crystal & space group & case & theory & cell volume per atom [Å³/atom] & observed \\
\hline
Sc3Ti2Ta2AlB8C2 & P-6m2 & - & r²SCAN+rVV10 & 10.7 & - \\
Al13Ti3O21 & P-3 & - & r²SCAN & 8.9 & - \\
VW$_3$B$_2$ & Cm, no. 8 & - & r²SCAN & 11.8 & - \\
La$_2$NBr & R$\bar{3}$m, no. 166 & - & r²SCAN+rVV10 & 23.1 & - \\
Zn2SnO4 & P4122 & no spin & r²SCAN & 11.6 & - \\
HfO & P$\bar{6}$2m, no. 189 & - & r²SCAN & 12.4 & - \\
Hf$_2$TaN & R$\bar{3}$m, no. 166 & - & r²SCAN & 16.2 & - \\
Fe$_2$Co$_3$B$_2$ & I4$_1$/amd, no. 141 & - & r²SCAN & 9.6 & - \\
quartz-type GeO$_2$ & - & - & r²SCAN & 13.6 & volume = 13.54 Å³/atom (298 K, diffraction) \\
Mg(BF$_4$)$_2$ & P4/nnc, no. 126 & - & r²SCAN & 11.4 & - \\
PbY$_2$TiTa$_2$O$_{12}$ & P$\bar{1}$, no. 2 & - & r²SCAN & 12.3 & - \\
Zr$_3$P & Pnma, no. 62 & - & r²SCAN & 19.9 & - \\
TaW3B2 & Fmm2 & - & r²SCAN & 12.6 & - \\
YOs$_4$Ge$_2$ & P4$_2$/mnm, no. 136 & - & GGA-PBEsol & 16.0 & - \\
LiHf$_2$Rh & Fm$\bar{3}$m, no. 225 & - & GGA-PBEsol & 16.9 & - \\
NaBeAs & P6$_3$/mmc, no. 194 & - & r²SCAN & 18.7 & volume = 18.85 Å³/atom (diffraction) \\
CsCl-type MgPd & Pm-3m & - & r²SCAN & 15.7 & volume = 15.78 Å³/atom (diffraction) \\
Bi2In2O7 & Fd-3m & - & r²SCAN & 13.8 & - \\
TiTaWGeC$_2$ & P6$_3$mc, no. 186 & - & r²SCAN & 12.5 & - \\
B2 YRh & Pm-3m & - & r²SCAN & 19.9 & volume = 19.77 Å³/atom (diffraction) \\
TiNi$_6$Si & Fm$\bar{3}$m, no. 225 & - & r²SCAN & 10.9 & - \\
PdHf$_3$O$_8$ & P2, no. 3 & - & GGA-PBEsol & 11.7 & - \\
ZrGe$_2$N$_4$ & P$\bar{3}$m1, no. 164 & - & r²SCAN & 12.2 & - \\
RbC8 & Fddd & - & r²SCAN & 13.3 & - \\
Hg3AlTe3Br3 & R3 & - & r²SCAN+rVV10 & 32.8 & - \\
AlWO$_4$ & C2/m, no. 12 & - & r²SCAN & 9.9 & volume = 9.78 Å³/atom (diffraction) \\
TeO$_3$ & Cmcm, no. 63 & - & r²SCAN+rVV10 & 13.2 & TeO3 (R-3c): volume = 11.27 Å³/atom (diffraction) \\
Lu$_2$Ti$_4$Ga$_3$N$_3$ & Cmcm, no. 63 & - & GGA-PBEsol & 13.8 & - \\
Mn$_4$Fe$_3$B$_4$ & P$\bar{4}$m2, no. 115 & - & r²SCAN & 9.3 & - \\
CoNi & Pmma, no. 51 & - & GGA-PBEsol & 10.4 & - \\
Ti2Ir5Ga & P4/mmm & - & r²SCAN & 14.3 & - \\
HfTaC$_2$ & Fd$\bar{3}$m, no. 227 & - & r²SCAN & 11.7 & - \\